First-principles data

compound, symmetry, system, observed, method, result
1T-Nb2CS2, P-3m1, -, volume 15.82 Å³/atom (diffraction), vdW-DF3-opt2, volume 15.8 Å³ per atom
BeZnTe2, I-42d, pair: Be Zn, -, "a learned potential, in random cells that it relaxed and DFT didn't", MLFF-predicted energy of ordering for MLFF-relaxed structures not relaxed in DFT 11 meV/atom
chalcopyrite ZnSiAs2, I-42d, -, -, hybrid DFT (HSE06), net magnetization 0.00 μB per atom
Li15Nb16O48, R3, -, -, DFT (r2SCAN), volume 10.7 Å³ per atom
CdCa2Se3, P3m1, -, -, r2SCAN+rVV10, computed band gap E_g 1.96 eV
CaGeO3, P2_1/c, -, -, hybrid DFT (HSE06), computed smallest valence-to-conduction band separation at the same k-point 5.16 eV
GaRh3Sc2, R-3m, -, -, DFT (r2SCAN), net magnetization 0.00 μB per atom
Sr3Pd2Ga9, Immm, (130) surface, -, r2SCAN+rVV10, specific surface energy 1.01 J/m2